Crystal	Symmetry	Case	Method	Remark	Result	experiment
AgAu5Sb	P4/mmm	-	DFT-PBEsol	-	volume 19.1 Å³ per atom	-
MgY3N	R-3c	(10-10) surface, 3.9 Å film	DFT-r2SCAN	-	surface energy 1.13 J/m²	-
yttrium disilicate	P43212	-	DFT-HSE06	-	shear modulus (Hill average) 72.37 GPa; Young's modulus (Hill average) 188.1 GPa; elastic constant C11 295.3 GPa; elastic constant C12 101.0 GPa; elastic constant C13 76.60 GPa; elastic constant C33 309.4 GPa	Y2Si2O7 (C2/m): shear modulus 65 GPa; Y2Si2O7 (beta (type C), C2/m): Young's modulus 188 GPa (ceramic, 300 K, nanoindentation)
ordered CsSrP0.5As0.5	P4mm	-	LC-ωPBE	-	elastic constant C13 14.85 GPa; elastic constant C33 36.06 GPa; elastic constant C44 5.20 GPa; Poisson's ratio (Hill average) 0.299	-
scheelite rubidium perrhenate	-	-	DFT-HSE06	-	volume 19.7 Å³ per atom	-
Al2AgLiS4	I-42m	-	r2SCANh	-	computed widest gap near the Fermi level 3.524 eV; computed gap between filled and empty levels 3.524 eV	-
PdPt5Cu4	P2/m	-	MS1	-	density of states within about 0.4 eV of the Fermi level 0.782 states/eV per atom	-
Ir5V3	Amm2	Ag dopant on an Ir site (site 2 of 3), 1 of 20 replaced	DFT-PBEsol	-	substitution energy 1.81 eV	-
SnGa2MgO6	P-3m1	neutral missing Sn atom, 40-atom host supercell	DFT-r2SCAN	doubtful: the moment doesn't fit the electron count, so bands are partly filled on this k-mesh	net spin moment of the cell 3.156 μB; largest spin moment on one atom 0.466 μB	-
HfTaNb6	Amm2	-	r2SCAN+SOC	-	density of states within about 0.4 eV of the Fermi level 1.332 states/eV per atom	-
Li3PS2O2	Fmm2	-	MACE-MPA-0 (machine-learned potential)	doubtful: it relaxed to a cell whose proportions differ from the given one's by over 8%	formation energy -1.63 eV per atom	-
TaTe4I	P-1	-	rev-vdW-DF2	-	volume 32.3 Å³ per atom	-
SnLa2BaO6	P21/c	vanadium dopant on a Sn site, 1 of 4 replaced	DFT-PBEsol	-	substitution energy -1.59 eV	-
(10-10)-oriented SnPb2S2Se surface	P-3m1	slab thickness = 10.9 Å	HISS	-	electron affinity 3.90 eV	-
Zr3Ni2Ge4	C2/m	-	PET-OMat-S (machine-learned potential)	-	volume 16.7 Å³ per atom	-
(0 1 0)-oriented NiCoB surface	Fdd2	slab thickness = 4.6 Å	DFT-PBEsol	-	work function 5.38 eV	-
MgScZr2	P4mm	(110) surface, 6.7 Å film	MVS	-	computed band gap 0.00 eV	-
(1 1 0)-oriented ordered Ta0.375Nb0.625 surface	P4/mmm	slab thickness = 11.6 Å	r2SCAN+D3(BJ)-ATM	doubtful: it includes the strain energy of another functional's geometry	surface energy 2.60 J/m²	-
HfTi3N4	I4/mmm	B substituting for N (next to 1 Hf and 5 Ti), 1 in 16	DFT-r2SCAN	-	lattice constant a 4.339 Å; lattice constant c 8.677 Å; mean distance from the doped site to its 6 nearest neighbours 2.162 Å; change in volume per atom 1.034 %	-
AlCoIr2	-	(11-20) thin film, thickness t ≈ 8 Å	DFT (LDA)	-	work function 4.60 eV	-
In2BSb3	I-4m2	Se substituting for Sb (next to 2 B), 1 in 15	DFT (LDA)	doubtful: a missing or small moment may come from starting with too little spin, or none	density of states within about 0.4 eV of the Fermi level 0.169 states/eV per atom	-
(0001)-oriented Zr3NO surface	R-3	slab thickness = 20.8 Å	DFT-HSE06	-	work function 4.12 eV	-
(1 1 0)-oriented lead diselenide surface	Pa-3	slab thickness = 5.1 Å	DFT-PBEsol	-	surface energy 0.27 J/m²	-
(1 1 0)-oriented AlAu5Mg4 surface	P4/mmm	slab thickness = 9.2 Å	MACE-MPA-0 (machine-learned potential)	-	surface energy 0.68 J/m²	-